WC gives a nanosheet of ZnI₂ an electron effective mass m* of 0.38 m₀.

r2SCAN predicts that In₂Al₅As₆Sb [R3m] (+1.5% [11̄00] uniaxial strain, lateral dimensions fixed) has a strain energy of 2.086 meV atom⁻¹ and a uniaxial stress (+ tensile, − compressive) of 1.768 GPa.

HSE06 predicts that ZrV₅C₄ [P3m1] (cell parameters taken from ZrTi₅C₄) (remark: doubtful: a control may not isolate what it is meant to, or may not be quite as described) has a density of states within about 0.2 eV of the Fermi energy of 0.429 states/eV per atom.

HISS+SOC gives NbAl₈ [I4/mmm] a theoretical Eg of 0.00 eV.

rMS-RPBEl predicts that RhSnTe [P2₁/c] (remark: doubtful: it includes the strain energy of another functional's geometry) has a formation enthalpy of -0.54 eV/atom.

rev-vdW-DF2 gives Hf2NbSe3Te3 [P3m1] (-1% biaxial strain in the (0001) plane) a density of states within about 0.2 eV of the Fermi energy of 0.463 states/eV per atom, a strain energy of 2.084 meV atom⁻¹ and an average in-plane stress (tensile positive) of -1.172 GPa.

vdW-DF3-opt2 gives GaB₄P₄Sb [Imm2] a formation enthalpy of -0.11 eV/atom.

optB88-vdW+U+SOC gives LaFeO3 [P4/mbm] a largest local spin magnetic moment μ_spin of 4.407 Bohr magnetons and a max. abs. orbital moment on a single atom of 0.016 Bohr magnetons. Experimentally, LaFeO3 (orthorhombic perovskite, Pnma) has an ordered moment of 4.6 μB (for Fe).

r2SCAN+rVV10 predicts that RbCO [I4/mmm] has a volume per atom of 18.0 Å³/atom.

r2SCAN+rVV10 gives SnSe [I4/mmm] a density of states within about 0.2 eV of the Fermi energy of 0.064 states/eV per atom.

MS0 gives Au₃PO₄ [P4̄3m] a volume per atom of 14.7 Å³/atom.

PBEsol predicts that Cs₂LiRhF₆ [Fm3̄m] (cell parameters taken from Rb₂LiRhF₆) has a theoretical Eg of 1.86 eV.

PBEsol+DMFT predicts that VGaO3 [R3c] has a theoretical Eg of 1.54 eV.

MS-PBEl predicts that HfWVTe₆ [P3m1] (remark: doubtful: it includes the strain energy of another functional's geometry) has a formation enthalpy of -0.31 eV/atom.

RS-DDH predicts that ZrMo2O8 [C2/m] (+1.6% uniaxial strain along [001]) has a theoretical Eg of 4.87 eV.

LDA predicts that BI3 [P63/m] (at 8 GPa) has a hole effective mass (harmonic mean over directions) of 0.471 m₀.

LDA predicts that CrCo [Pnma] (remark: doubtful: it includes the strain energy of another functional's geometry) has a ΔE relative to P4/mmm of 40.42 meV atom⁻¹.

LAK gives NaCl-type CeN ((111) plane strained biaxially by -1%) a density of states within about 0.2 eV of the Fermi energy of 1.186 states/eV per atom, a mean carrier speed at the Fermi energy of 2.197 10⁵ m/s, a strain energy of 2.968 meV atom⁻¹ and an average in-plane stress (tensile positive) of -2.797 GPa.

WC predicts that Mn₃N [P6₃22] has a density of states within about 0.2 eV of the Fermi energy of 1.196 states/eV per atom, a spin polarization near the Fermi level of 21.03 % and a largest local spin magnetic moment μ_spin of 1.201 Bohr magnetons.

PBEsol predicts that InSiO₃ [P3̄1m] has an electron effective mass m* of 0.31 m₀.

MS2 gives GeP₂O₆F₂ [P3̄] a theoretical minimum vertical band gap of 5.856 eV.

PBEsol predicts that TlVN₂ [Fd3̄m] has a volume per atom of 17.2 Å³/atom.

PBEsol predicts that Y₃C₂ [R3̄m] has a formation enthalpy of -0.32 eV/atom.

SevenNet-l3i5 (machine-learned potential) predicts that In₅AlP₄As₂ [P3m1] has a minimum optical phonon frequency ω_min at the Γ point (imaginary modes negative) of 32.41 cm-1.

mTASK gives Be₃ZnTe₃S [Imm2] (Cm site ordering, fraction of unlike pairs = 42%) a theoretical Eg of 3.00 eV.

r2SCAN gives ordered Al₂SiSe₀.₅S₀.₅ [P1] (remark: doubtful) an electron effective mass m* of 0.29 m₀.

PBEsol predicts that MgVN₂ [P6₃/mmc] (cell parameters taken from MgMoN₂) has a net spin moment of 0.17 μB per atom.

PBEsol gives Ti₃PbO [Pm3̄m] a minimum optical phonon frequency ω_min at the Γ point (imaginary modes negative) of 107.7 cm-1.

PBEsol gives LuRh₂Ni [P4/mmm] a volumetric mass density of 12.32 g/cm3, an average nearest-neighbor distance ⟨dNN⟩ of 2.745 Å, a cell parameter a of 3.930 Å, a c lattice constant of 3.834 Å and a mean distance between the rhodium site and the 12 closest atoms of 2.757 Å.

OFR2 predicts that Nb6MnMg [Pm-3] (remark: doubtful) has a density of states within about 0.2 eV of the Fermi energy of 0.744 states/eV per atom.

PET-MAD-S 1.6 (machine-learned potential) gives Ag₄CuBr₅ [R3m] a volume per atom of 28.5 Å³/atom.

GW (G0W0 from PBEsol) predicts that BaPdAs [P6̄m2] has a theoretical Eg of 0.00 eV.